Formula  Symmetry  Functional  Computed direct gap Eg^dir [eV]  measured
lacunar spinel GaV4S8  F-43m  PBE0  1.83  band gap = 0.26 eV (cubic lacunar spinel, single crystal, 300 K, infrared reflectivity)